When InOCl (Pmmn) is calculated with DFT-r2SCAN, the E_form is -1.7 eV per atom.
We ran r2SCAN+rVV10 on tetragonal InTe and found that its E_form is -0.4 eV per atom. Experiment gives it a formation enthalpy of -71.2 kJ/mol (298.15 K, direct synthesis in a calorimetric bomb).
We ran r2SCAN+rVV10 on KY2CuTe4 (R3m) and found that its E_form is -1.3 eV per atom.
We ran DFT-r2SCAN on tetragonal RuIr₂Si (I4/mcm) and found that its E_form is -0.3 eV per atom.
When tetragonal Al₂Hf₂MgLi (P-4m2) is calculated with DFT-PBE, the E_form is -0.1 eV per atom.
We ran DFT-r2SCAN on cubic BaSbO₃ (Fm-3m) and found that its E_form is -2.2 eV per atom.
We ran DFT-r2SCAN on rhombohedral IrSrLi₂ (R-3m) and found that its E_form is 0.0 eV per atom.
When orthorhombic Li₂SiS₃ (Cmc2₁) is calculated with DFT-r2SCAN, the E_form is -1.2 eV per atom.
We ran r2SCAN+rVV10 on CsBa2Br3Cl2 (P21/c) and found that its E_form is -2.6 eV per atom.
We ran DFT-r2SCAN on orthorhombic Al₇CuTh₄ (Fmm2) and found that its E_form is -0.5 eV per atom.
When tetragonal PbThLaSb (P4/mmm) is calculated with DFT-r2SCAN, the E_form is -1.0 eV per atom.
When orthorhombic CdP₂H₆I₂ (Cmc2₁) is calculated with r2SCAN+rVV10, the E_form is -0.2 eV per atom.
When orthorhombic FeSb (Cmcm) is calculated with DFT-r2SCAN, the E_form is 0.1 eV per atom. Experimentally, FeSb (P63/mmc) has a formation enthalpy of -10 kJ/mol (298 K).
We ran r2SCAN+rVV10 on KRh2ZnAs (I4/mmm) and found that its E_form is -0.5 eV per atom.
We ran DFT-r2SCAN on tetragonal BaNa₂RbH₅ (P4/mmm) and found that its E_form is -0.4 eV per atom.
When LaAu3O6 (R-3m) is calculated with r2SCAN+rVV10, the E_form is -1.0 eV per atom.
We ran DFT-r2SCAN on orthorhombic RuB₂ and found that its E_form is -0.3 eV per atom.
When tetragonal SnSr₂F₆ (P4/nmm) is calculated with r2SCAN+rVV10, the E_form is -3.7 eV per atom.
When trigonal TaNa₃Br₂F₆ (P-3) is calculated with r2SCAN+rVV10, the E_form is -2.9 eV per atom.
We ran r2SCAN+D4 on tetragonal NbYN₂Cl₂ (I4mm) and found that its E_form is -1.8 eV per atom.
We ran DFT-r2SCAN on Pr3ZnPO4 (R-3m) and found that its E_form is -2.9 eV per atom.
We ran HSE06+D3 on orthorhombic Tl₆Se₂IBr (Pmn2₁) and found that its E_form is -0.5 eV per atom.
We ran DFT-r2SCAN on cubic NiAsP (P2₁3) and found that its E_form is -0.3 eV per atom.
We ran DFT-r2SCAN on orthorhombic Ni₂CaBaSi₂ (Pmc2₁) and found that its E_form is -0.5 eV per atom.